First-principles data

LDA run on K2MnCl4Br2 (space group #139) finished: maximum atom-resolved spin moment = 2.781 μB, MAE (positive for easy axis) = -0.050 meV per atom, MCA energy density (+ easy axis, − easy plane) = -0.306 MJ/m³, μ_orb of the most magnetic element = 0.000 μB
r²SCAN run on La4Ag2CdGa (space group #166) finished: atomic volume = 28.2 Å3/atom
HSE06+D3 run on AuFeClBr3 (space group P1) finished: calculated band-gap energy = 2.31 eV
HSE06@PBE run on In5GaP6 (space group P3m1), +1% biaxial strain in the (0001) plane finished: calculated band-gap energy = 1.07 eV
r²SCAN run on weberite-type Ag2Te2O7 finished: a-axis length = 7.291 Å, lattice parameter b = 10.22 Å, cell parameter along the c axis = 7.568 Å, calculated density = 6.867 g/cm^3, average nearest-neighbor distance = 1.992 Å, shortest Ag–X distance (X in the first shell) = 2.301 Å; vs measured: a = 7.266, b = 10.143, c = 7.602 Å (on the paper's own axes)
GLLB-SC run on Mg6Te5Se (space group #12) finished: calculated minimum direct energy gap = 1.935 eV
r²SCAN run on Zn4SeTe2S (space group #8), -0.8% uniaxial strain along [001] finished: calculated band-gap energy = 1.42 eV
r2SCAN+D3(BJ) run on C34H42N6NiS4 (space group #2), at 0.5 GPa finished: atomic volume = 9.6 Å3/atom; vs measured: C34H42N6NiS4 (P-1) at ambient pressure: volume 10.96 Å³/atom (296 K, diffraction)
PBEsol run on AlB2-type tungsten diboride (space group #191) finished: N(E) within ~0.2 eV of EF = 0.453 states/eV per atom, average Fermi velocity = 7.350 10⁵ m/s, G_VRH = 164.3 GPa, modulus of elasticity (Hill average) = 424.8 GPa, single-crystal elastic constant C11 = 634.5 GPa, single-crystal elastic constant C12 = 155.8 GPa
SevenNet-0 (machine-learned potential) run on InAlSe2 (space group #166) finished: lowest optical phonon frequency at Γ (imaginary shown as negative) = -52.91 cm⁻¹
r²SCAN run on Y5P (space group R-3m) finished: calculated density = 4.216 g/cm^3, average nearest-neighbor distance = 3.167 Å, a-axis length = 3.765 Å, cell parameter along the c axis = 45.76 Å, ⟨d⟩ from the P site to its 6 NNs = 2.728 Å
SG4 run on Ni3Si4 (space group C2/m), +2.4% biaxial strain in the (010) plane (remark: doubtful: the k-mesh, or the interpolation on it, may be too coarse) finished: N(E) within ~0.2 eV of EF = 0.325 states/eV per atom
r2SCAN+SOC run on K2TaBr6 (space group Fm-3m), +2.4% uniaxial strain along [110] finished: N(E) within ~0.2 eV of EF = 0.860 states/eV per atom
HSE06 run on V2NbCo3 (space group #123) (remark: doubtful: it relaxed to a cell whose proportions differ from the given one's by over 8%) finished: single-crystal elastic constant C13 = 121.2 GPa, single-crystal elastic constant C33 = 292.7 GPa, single-crystal elastic constant C44 = 117.5 GPa, maximum atom-resolved spin moment = 1.867 μB, Poisson's ratio νH in the Hill approximation = 0.261, longitudinal wave speed cL in a polycrystal = 6.320 km/s
optPBE-vdW run on C20H8N2S4 (space group P21), at 3 GPa (remark: doubtful) finished: hole effective mass (harmonic mean over directions) = 6.330 m0
PBEsol+D3(BJ) run on germanium(IV) sulfide (GeS2) (space group #137), at 1 GPa (remark: doubtful: it relaxed to a cell whose proportions differ from the given one's by over 8%) finished: atomic volume = 20.3 Å3/atom; vs measured: GeS2 (I-42d) at ambient pressure: volume 22.88 Å³/atom (diffraction)
PBEsol run on Mg4IrPtAl2 (space group #187), at 4 GPa finished: atomic volume = 16.8 Å3/atom
r²SCAN run on Ga3AlP2SbAs (space group #1) finished: me* = 0.14 m0
r²SCAN run on SnSe3 (space group #129) finished: bulk modulus = 38 GPa
HSE06+BSE run on nitrogen (N) (space group #71), at 1.5 GPa finished: Eb^exc of the direct-exciton ground state = 5.619 eV, first bright exciton energy EX = 7.527 eV, index of refraction at 589 nm (excitons included) = 1.471; vs measured: N2 (solid) at ambient pressure: refractive index 1.22 (4 K)
r²SCAN run on SrNiBr6 (space group R-3) finished: me* = 1.66 m0
r²SCAN run on CdMoF6 (space group R-3) finished: calculated band-gap energy = 0.58 eV
WC run on FeCo3Al4 (space group #123) finished: N(E) within ~0.2 eV of EF = 0.517 states/eV per atom, spin polarisation of the electronic states near the Fermi level = -34.16 %, maximum atom-resolved spin moment = 0.344 μB
r2SCAN+rVV10 run on Fe2WCSn (space group #123), +2% biaxial strain in the (001) plane finished: N(E) within ~0.2 eV of EF = 0.543 states/eV per atom, spin polarisation of the electronic states near the Fermi level = -73.69 %, maximum atom-resolved spin moment = 2.275 μB, μ_orb of the most magnetic element = 0.085 μB, energy relative to the unstrained structure = 14.33 meV per atom, mean biaxial stress (tension positive) = 8.308 GPa
mBEEF run on Ba3LaZn4 (space group #123) finished: N(E) within ~0.2 eV of EF = 0.772 states/eV per atom
r²SCAN run on CdGeBi2 (space group #122) finished: calculated density = 7.186 g/cm^3, average nearest-neighbor distance = 2.796 Å, a-axis length = 6.624 Å, cell parameter along the c axis = 12.70 Å, ⟨d⟩ from the Cd site to its 4 NNs = 2.901 Å
MACE-MPA-0 (machine-learned potential) run on Sr2Ag2PSb (space group #187) (remark: without LO-TO splitting) finished: highest-frequency Γ mode without LO–TO splitting = 181 cm⁻¹
EAM (force field) run on CoPt5 (space group #38) finished: bulk modulus = 256 GPa
DSH run on KGeO2H (space group #63) finished: calculated minimum direct energy gap = 5.491 eV
r²SCAN run on Sn2Ge3Se2Te3 (space group #44) (remark: doubtful) finished: distance from Ge to its farthest first-shell neighbor = 3.565 Å
HSE06 run on MgCd3S4 (space group P-4m2) finished: calculated minimum direct energy gap = 2.555 eV
r²SCAN run on K4AuI2Cl (space group #10) finished: atomic volume = 39.2 Å3/atom